Calculated properties

1. VMg4O5 (space group I4/mmm, No. 139): r2SCAN+U volume 9 Å³/atom
2. Al2ZnAs2Se (space group Cmc21, No. 36): r2SCAN+rVV10 volume 23 Å³/atom
3. Ba2InVO6 (space group P4mm): r2SCAN+rVV10 volume 14 Å³/atom
4. CrCoGa2 (space group P21/c): r2SCAN volume 14 Å³/atom
5. chalcopyrite ZnGeSb2: r2SCANh volume 28 Å³/atom
6. C49 titanium disilicide: r2SCAN volume 14 Å³/atom; vs experimental value: TiSi2 (Fddd): volume 14.14 Å³/atom (diffraction)
7. InGaTe2 (space group R3m): r2SCAN volume 35 Å³/atom
8. chalcopyrite NaPN2 (space group I-42d): r2SCAN volume 11 Å³/atom; vs experimental value: volume 10.78 Å³/atom (diffraction)
9. spinel MgIn2O4 (space group Fd-3m): r2SCAN volume 13 Å³/atom
10. PdSeS (space group P212121, No. 19): r2SCAN+rVV10 volume 21 Å³/atom
11. Pt3La8Te5 (space group R-3m, No. 166): r2SCAN volume 32 Å³/atom
12. Ga4GeTe4 (space group Cc): r2SCANh volume 29 Å³/atom